PBEsol run on CO4Si (P21), +1.2% biaxial strain in the (001) plane finished: volume = 10.1 Å³ per atom
LDA run on WS2 (P63/mmc) finished: volume = 17.1 Å³ per atom; vs lab value: volume = 17.68 Å³/atom (diffraction)
MACE-MPA-0 (machine-learned potential) run on NiHgSi4 (P4/mmm), at 6 GPa finished: volume = 16.0 Å³ per atom
PET-OMat-S (machine-learned potential) run on GeN8Si5 (Pm), +1% biaxial strain in the (010) plane finished: volume = 11.1 Å³ per atom
PET-OMat-S (machine-learned potential) run on CoGeNiSi (Pmn21), -2.4% biaxial strain in the (001) plane finished: volume = 12.4 Å³ per atom
LDA run on rhombohedral MoS2 finished: volume = 16.9 Å³ per atom; vs lab value: volume = 17.61 Å³/atom (diffraction)
PBE run on AlIn2N3 (P-3m1) finished: volume = 11.5 Å³ per atom
PET-OMAD-S (machine-learned potential) run on Al8As5P3 (R3m), +1% biaxial strain in the (0001) plane finished: volume = 22.3 Å³ per atom
PBE run on O2S2SnTi (Cmmm) finished: volume = 16.2 Å³ per atom
rev-vdW-DF2 run on CdGe2SiTe5 (P3m1), -0.8% biaxial strain in the (0001) plane finished: volume = 27.0 Å³ per atom
LDA run on NiPtF6 (R-3), -1.5% biaxial strain in the (0001) plane finished: volume = 10.9 Å³ per atom; vs lab value: unstrained NiPtF6 (R-3): volume = 12.00 Å³/atom (diffraction)
r²SCAN run on AlNbO6Sr2 (P4/mmm), +0.75% uniaxial strain along [100] finished: volume = 12.1 Å³ per atom